Simulation summary

## 3R-Se$_{2}$Ta, 2D sheet, 1 layer thick
r2SCAN+rVV10 results
vacuum work function: 5.53 eV
lab value: Se2Ta (P63/mmc): work function = 5.5 eV (film, 4 layers, in-situ ultraviolet photoemission)

## Ag$_{2}$NiSn(100) surface [P4/nmm], 6.3 Å slab
SevenNet-0 (machine-learned potential) results
surface energy γ: 0.90 J/m2